Ba5S4Se in C2/m
functional: DFT (PBEsol)
static dielectric constant κ: 14.7

wurtzite BeO in P63mc
functional: DFT (PBEsol)
static dielectric constant κ: 7.1
observed: static permittivity = 7.35 (293 K, dielectric measurement at 2 MHz)

Mg4GeSe3S2 in Cm
functional: DFT (PBEsol)
remark: doubtful
static dielectric constant κ: 52.8

BeZn3S4 in I-42m
functional: DFT (r2SCAN)
static dielectric constant κ: 8.3

Li3WO3F3 in R3
functional: DFT (PBEsol)
static dielectric constant κ: 10.8

Rb2TlInO4 in P2/m, biaxially strained by +2% in the (010) plane, cell otherwise fixed
functional: DFT (PBEsol)
remark: doubtful
static dielectric constant κ: 14.5

NaHgSbS4 in I-4
functional: DFT (PBEsol)
static dielectric constant κ: 12.5

Cs2RbIr3S6 in Cm
functional: DFT (PBEsol)
static dielectric constant κ: 11.5

Cs2RbRhF6 in R-3
functional: DFT (r2SCAN)
remark: doubtful: this method may have relaxed the cell to another structure than the given one
static dielectric constant κ: 7.3

BaHOCl in P63mc
functional: DFT (PBEsol)
static dielectric constant κ: 7.5

Cs3TaO2S2 in Imm2
functional: DFT (PBEsol)
static dielectric constant κ: 6.7

InGa4AlP6 in P3m1
functional: DFT (PBEsol)
remark: doubtful
static dielectric constant κ: 12.3

ordered Mg0.5Cd0.25Zn0.25Se in Pmm2
functional: DFT (PBEsol)
static dielectric constant κ: 8.8

ilmenite-type zinc metastannate in R-3, biaxially strained by +3% in the (0001) plane, cell otherwise fixed
functional: DFT (r2SCAN)
static dielectric constant κ: 18.1

BaSr2TiSn2O9 in P3m1
functional: DFT (PBEsol)
static dielectric constant κ: 56.6

ScAlPAs in R3m, +1% biaxial strain in the (11-20) plane, other dimensions held
functional: DFT (PBEsol)
static dielectric constant κ: 13.0

BeMg2ZnTe4 in P-42m
functional: DFT (r2SCAN)
static dielectric constant κ: 8.6

MgLa2SiO6 in R-3
functional: DFT (PBEsol)
static dielectric constant κ: 24.7

Be2C3 in Pnnm, under uniaxial strain of +3.6% in the [010] direction
functional: DFT (PBEsol)
static dielectric constant κ: 13.9

Ca2MgS3 in Immm
functional: DFT (PBEsol)
static dielectric constant κ: 16.5

AlSb (aluminum antimonide) in F-43m, (110)-plane biaxial strain: -1.5%
functional: DFT (PBEsol)
static dielectric constant κ: 13.1
observed: unstrained AlSb (F-43m): static permittivity = 11.6

Ga2S2Te in I41md, (110)-plane biaxial strain: +0.75%
functional: DFT (PBEsol)
static dielectric constant κ: 9.5

Rb2PdF3Cl in Amm2, same cell size and shape as K2PdF3Cl
functional: r²SCAN+D3(BJ)-ATM
static dielectric constant κ: 4.5

Cs2HgClBr3 in Immm
functional: DFT (PBEsol)
static dielectric constant κ: 11.9

Al3BN4 in P-43m
functional: DFT (r2SCAN)
static dielectric constant κ: 9.6

LaNbO4 (lanthanum niobate) in I41/a, under uniaxial strain of +1.5% in the [001] direction
functional: DFT (r2SCAN)
static dielectric constant κ: 16.7
observed: unstrained LaNbO4 (C2/c): static permittivity = 19.3 (ceramic, at microwave frequency)

Sr2OsO6 in P-3
functional: DFT (r2SCAN)
static dielectric constant κ: 25.5

GaAlS3 in Cc
functional: DFT (PBEsol)
static dielectric constant κ: 9.9

InS (indium monosulfide) in Pnnm, (100)-plane biaxial strain: -1%
functional: DFT (r2SCAN)
static dielectric constant κ: 13.1

CsAlSeS in Ama2, +0.5% uniaxial strain along [001]
functional: DFT (r2SCAN)
static dielectric constant κ: 6.8

AgAlSe2O8 in C2/m
functional: DFT (PBEsol)
static dielectric constant κ: 9.5

LiZn2GaSe4 in I-42m
functional: DFT (PBEsol)
static dielectric constant κ: 9.5